DFT results

Calculations on a (001)-oriented surface of pyrite-type PtP2 (Pa-3) (5.7 Å thick) with PBEsol yield a computed smallest direct gap of 0.505 eV. Calculations on a substitutional As impurity at the Si site (As_Si) (5-fold site) in tetragonal SrAuSi3 (I4mm) (substitution level 1/15) with PBEsol yield a density of states within about 0.4 eV of the Fermi level of 0.267 states/eV per atom. Calculations on an ultrathin sheet of ordered BiSbS1.5Te1.5 with PBEsol yield an electron affinity of 4.77 eV. Calculations on a (010)-oriented surface of tetragonal PdIn2 (I4/mmm) (7.3 Å thick) with MACE-MPA-0 (machine-learned potential) yield a surface energy of 0.53 J/m². Calculations on a neutral La-on-Sr antisite in Sr2LaRuO6 (R-3) (30-atom cell) with PBE (remark: not the ground state) yield a net spin moment of the cell of 8 μB and a largest spin moment on one atom of 1.781 μB. With r2SCAN, we obtain for a (0001)-oriented surface of hexagonal Pt3In2 (P63/mmc) (13.7 Å thick) a work function of 4.76 eV. Calculations on orthorhombic ZrSiC2 (Pmc21) with PBEsol (remark: doubtful) yield a density of states within about 0.2 eV of the Fermi level of 0.044 states/eV per atom. Calculations on a (11-20)-oriented surface of rhombohedral Hf3NbC4 (R-3m) (4.9 Å thick) with r2SCAN yield a work function of 3.70 eV. Calculations on a neutral Li vacancy (V_Li) (next to 4 Au and 4 Li) in cubic Li3Au (Fm-3m) (32-atom simulation cell) with PBEsol yield a mean outward shift of the defect site's first shell of neighbours of -0.341 Å and a largest shift of a host atom of 0.741 Å. Calculations on a neutral P vacancy in Li2TaPO6 (R3) (40-atom cell) with PBEsol (remark: doubtful) yield a net spin moment of the cell of 0.014 μB and a largest spin moment on one atom of 0.002 μB. Calculations on a film, in (001) orientation, of CsCl (ca. 14 Å thick, outermost cesium exchanged for silver) with PBEsol yield a mean distance to the nearest neighbour of 2.783 Å, a height between the outermost atoms of 9.606 Å and a distance from a replaced site to the nearest atom of the rest of the film of 2.471 Å. Calculations on a film, in (010) orientation, of TiRe (film thickness ~9 Å, {110}-oriented with respect to the parent cubic axes, Hf in place of the outermost Ti) with PBE yield a work function of 4.41 eV. In the lab, MoGe2 (Pnma) shows a volume of 15.65 Å³/atom (diffraction). Calculations on β-MoGe2 (I4/mmm) with PET-OMat-S (machine-learned potential) yield a volume of 15.4 Å³ per atom. With LDA, we obtain for an ultrathin sheet of monoclinic CdTiCl6 (C2) (thickness of 2 layers) a cleavage energy of 0.17 J/m². With PBEsol, we obtain for monoclinic CaY2Se4 (P2/m) a formation energy of -1.93 eV per atom. With HSE06@PBE, we obtain for a (100)-oriented surface of β-Ga2O3 (C2/m) (11.9 Å thick) an ionization energy of 8.37 eV.